Simulation summary

Task: estimate the optB88-vdW result for NaFeSn2O6 (C2/c) ((001) plane strained biaxially by +0.8%) (remark: not the ground state).
Answer: highest spin moment of any atom 4.023 μB

Q: What does PBE+D3(BJ) give for ordered InOCl0.5Br0.5 (Pmm2) (applied [100]–[001] shear of +2.25%)?
A: The lowest Γ-point phonon frequency excluding acoustic modes (imaginary reported as negative) is 52.12 cm^-1 and the ε∞ (isotropic average) is 3.946.

Q: What does PBE+U give for CaMnGeO4 (Pnma)?
A: The highest spin moment of any atom is 4.630 μB.

Q: What does HSE06@PBE give for Bi2Te3 (R-3m) ((0001) plane strained biaxially by -1.5%)?
A: The computed Eg is 0.60 eV.
Experimentally, unstrained Bi2Te3 (rhombohedral tetradymite, R-3m) has a band gap of 0.15 eV (spectroscopy).

Task: estimate the PBE result for anti-K2NiF4-type Sr4P2O.
Answer: formation energy -1.55 eV atom⁻¹

Task: estimate the PBE result for Cs2ClBr (P4mm) (remark: without LO-TO splitting).
Answer: highest phonon wavenumber at q = 0 (without LO–TO splitting) 135 cm^-1

Task: estimate the revPBE result for LuBi2 (Cmce) (remark: doubtful: it includes the strain energy of another functional's geometry).
Answer: formation energy -0.36 eV atom⁻¹

Task: estimate the PET-MAD-S 1.6 (machine-learned potential) result for ordered Cd0.5Zn0.5Te (P3m1) ([11-20] axis strained by +1.5%, remaining dimensions unchanged) (remark: without LO-TO splitting).
Answer: highest phonon wavenumber at q = 0 (without LO–TO splitting) 172 cm^-1

Q: What does RPBE give for Pt3PdGe4 (Pm)?
A: The DOS within ~0.2 eV of EF is 0.259 states/eV per atom.

Task: estimate the PET-OMat-S (machine-learned potential) result for Sr2VNbO6 (P4/mmm) ((001) plane strained biaxially by -2.25%).
Answer: atomic volume 12.7 Å³ per atom

Q: What does PBEsol give for SrCaGaTaO6 (I-4)?
A: The atomic volume is 11.9 Å³ per atom.

Task: estimate the PET-OMat-S (machine-learned potential) result for CsAgF3 (I4/mcm).
Answer: atomic volume 19.0 Å³ per atom
When CsAgF3 (I4/mcm) is measured, the volume is 17.94 Å³/atom (diffraction).